Calculated properties

L21 Rh2CuSn / MS2 / volume per atom: 14.4 A^3/atom; vs experiment: volume = 14.51 Å³/atom (diffraction)
Ag2OsBr6 in R-3, no. 148, 189Os Mössbauer spectrum / r2SCAN+rVV10 / electric quadrupole interaction parameter eQV_zz for osmium: 21.61 mm/s / principal EFG component V_zz at the Os site: 30.3 ×10²¹ V/m² / Os-site field-gradient asymmetry parameter: 0.46
Na2Au3TlAs2 in R-3m, no. 166 / r2SCAN meta-GGA / principal EFG component V_zz at the As site: 0.22 ×10²¹ V/m² / unsigned quadrupole coupling constant (QCC) of As: 1.64 MHz / frequency of the uppermost As NQR line: 0.818 MHz
PtGaSi in P4/nmm / r2SCAN meta-GGA / principal EFG component V_zz at the Si site: -0.27 ×10²¹ V/m²
BaTiIrO6 in P312, no. 149 / r2SCAN meta-GGA / principal EFG component V_zz at the Ir site: 1.81 ×10²¹ V/m² / Ir-site field-gradient asymmetry parameter: 0.35 / unsigned quadrupole coupling constant (QCC) of Ir: 35.6 MHz / frequency of the uppermost Ir NQR line: 18.2 MHz
PbMnI4 in C2/m, no. 12 / r2SCAN+SOC / orbital contribution to the Mn magnetic moment with spins oriented along [0.86 0 1]: 0.027 μB / orbital magnetic moment of manganese with spins along the b axis: 0.028 μB
Sc2Fe2Ga in Immm, no. 71 / r2SCAN+SOC / Fe orbital magnetic moment (spin quantization axis along c): 0.049 μB / Fe orbital moment for magnetization along the a axis: 0.048 μB
Cr5Se6S2 in P-3m1, no. 164 / r2SCAN+SOC / Se orbital magnetic moment (spin quantization axis along c): 0.012 μB / Se orbital moment for magnetization along the a axis: 0.008 μB
interface between Au(001) and BaO-terminated BaTiO3(001) (cubic perovskite type) / r2SCAN+rVV10 / film–substrate separation: 3.08 angstrom
TiSb on Ge(110) / r2SCAN meta-GGA / interfacial energy: 0.95 J m⁻²
t-ZrO2, Re_Zr center / r2SCAN with HSE06 band edges / (+3/+2) thermodynamic transition level above the valence band edge: 2.37 eV / (+3/+2) thermodynamic transition level below the conduction band edge: 3.34 eV / (+2/+1) thermodynamic transition level above the valence band edge: 2.83 eV / (+2/+1) thermodynamic transition level below the conduction band edge: 2.87 eV / (+1/0) thermodynamic transition level above the valence band edge: 4.05 eV / (+1/0) thermodynamic transition level below the conduction band edge: 1.66 eV
Na2ReO3 in P6_3/mcm, no. 193 / r2SCAN shifted to the HSE06 gap / constringence: 10
PdPtAuSn in I-4m2, no. 119 / r2SCAN meta-GGA / principal EFG component V_zz at the Pt site: 7.59 ×10²¹ V/m² / Pt-site field-gradient asymmetry parameter: 0.00
La2ScAgO in P4/mmm, no. 123 / r2SCAN meta-GGA / C11: 113 GPa / C12: 17.4 GPa / C13: 59.7 GPa / C33: 162 GPa / C44: 25.0 GPa / C66: 15.0 GPa
Mg4RhIrSi2 in P-6m2 / r2SCAN meta-GGA / principal EFG component V_zz at the Ir site: -2.27 ×10²¹ V/m² / Ir-site field-gradient asymmetry parameter: 0.00 / unsigned quadrupole coupling constant (QCC) of Ir: 44.8 MHz / frequency of the uppermost Ir NQR line: 22.4 MHz
ZrMnIn5 in P4/mmm, no. 123 / r2SCAN+SOC / Mn orbital magnetic moment (spin quantization axis along c): 0.012 μB / Mn orbital moment for magnetization along the a axis: 0.030 μB
RbOsV2O8 in P-1, no. 2 / HSE06 hybrid DFT / computed band gap: 1.97 eV
AgInSeS in Cc, no. 9 / GW (G₀W₀@r2SCAN) / computed E_g^dir: 1.42 eV / computed band gap in the presence of spin-orbit coupling: 1.41 eV / computed direct gap E_g,dir with spin-orbit coupling included: 1.41 eV
PbSe2O5 in P2_1/c, no. 14 / r2SCAN meta-GGA / u_rms(O) along a at 298 K: 0.146 angstrom / O rms displacement from equilibrium along b, ⟨u_b²⟩^(1/2), at 298 K: 0.141 angstrom / rms vibrational amplitude of oxygen in the c direction at 298 K: 0.147 angstrom
La2Nb2Ge2N in I4/mmm, no. 139 / r2SCAN meta-GGA / formation energy: -0.96 eV atom⁻¹
SrPd4Au2 in I4/mmm, no. 139 / r2SCAN meta-GGA / principal EFG component V_zz at the Au site: -7.55 ×10²¹ V/m² / Au-site field-gradient asymmetry parameter: 0.00
H14SiC4N2F6 in P-1 / r2SCAN+rVV10 and r2SCAN / m*_pol (electron): 6.4 m0
Ba5Sb3 in P6_3/mcm, no. 193 / r2SCAN+rVV10 / volume per atom: 42.4 A^3/atom
Rb3Ag2CuCl8 in C2/m / r2SCAN+U+rVV10 / Bader partial charge averaged over Rb sites: 0.87 e / Bader partial charge averaged over Ag sites: 0.65 e / Bader partial charge averaged over Cu sites: 0.92 e / Bader partial charge averaged over Cl sites: -0.60 e
AgCrSe2 in R3m / r2SCAN+SOC / Cr orbital magnetic moment (spin quantization axis along c): 0.003 μB / Cr orbital moment for magnetization along the a axis: -0.007 μB
Ta3Nb3Au in P-1, no. 2, 197Au Mössbauer spectrum / r2SCAN meta-GGA / gold quadrupole splitting Δ: 0.99 mm/s / principal EFG component V_zz at the Au site: 8.73 ×10²¹ V/m² / Au-site field-gradient asymmetry parameter: 0.64
Ti3O5(OH)2 in C2/m, no. 12, r2SCAN+rVV10 optimized structure / evGW0 / computed E_g^dir: 5.57 eV; vs experiment: Ti3O5(OH)2 (layered trititanate, C2/m): band gap = 3.65 eV (nanostructure, UV-vis diffuse reflectance)
FePd14Al in P4/mmm, no. 123 / r2SCAN+SOC / Fe orbital magnetic moment (spin quantization axis along c): 0.055 μB / Fe orbital moment for magnetization along the a axis: 0.061 μB
Y2AuZn in P4/mmm / r2SCAN meta-GGA / principal EFG component V_zz at the Au site: -8.92 ×10²¹ V/m² / Au-site field-gradient asymmetry parameter: 0.00 / unsigned quadrupole coupling constant (QCC) of Au: 118 MHz / frequency of the uppermost Au NQR line: 59.0 MHz
cubic AlP(111)A/tetragonal TlInSe2(100) heterostructure / r2SCAN+rVV10 with HSE06 band edges (remark: this method missed its lab check) / conduction band offset of the film with respect to the substrate: -0.45 eV
Mg2Au2Zn in P4/mbm, 197Au Mössbauer spectrum / r2SCAN meta-GGA / gold quadrupole splitting Δ: 0.70 mm/s / principal EFG component V_zz at the Au site: 6.53 ×10²¹ V/m² / Au-site field-gradient asymmetry parameter: 0.32
Ba8MgAu4 in C2/m, no. 12 / r2SCAN meta-GGA / plasma frequency: 1.63 eV / Fermi-surface rms average of v_F: 2.33 ×10⁵ m/s / ρ_0 × λ: 46.9 ×10⁻¹⁶ Ω m² / smallest intraband plasma frequency: 1.42 eV / highest plasma frequency ω_p in any direction: 1.76 eV / product of bulk resistivity and mean free path (ρ_0λ) along the optimal axis: 41.2 ×10⁻¹⁶ Ω m²